DFT results

Formula, Space group, Method, Remark, Result, lab value
Ba2La2Nd2Mg3HfTa2O18, P21/c, HSE06, 4f levels left out, theoretical least direct gap 5.78 eV, -
pyrite-type zinc diselenide(210), -, r2SCAN+rVV10, -, surface energy 0.45 J/m2, -
HfO2, Pbca, first-order quasi-harmonic phonons in HSE06 (with r2SCAN's k-mesh correction), -, "volume at 300 K with vibrations by HSE06 11.66 Å³ per atom; share of the positive part of the expansion at 300 K that modes with a negative Grüneisen parameter cancel, by HSE06 2 %", volume = 11.04 Å³/atom (diffraction)
Ir1 Pt1 Se3 Te1, P2/m, r2SCAN, -, volume 22.9 Å³/atom, -